First-principles data

Li$_{2}$O in No. 225 (uniaxial strain ∥ [110]: +2.4%) was studied in r²SCAN, where its volume equals 8.1 Å^3/atom. In the lab, unstrained Li2O (Fm-3m) shows a volume of 8.23 Å³/atom (diffraction).

Cd$_{3}$Be$_{2}$SeTe$_{4}$ in No. 119 was studied in PBEsol+U, where its computed E$_{gap}$ equals 0.86 eV.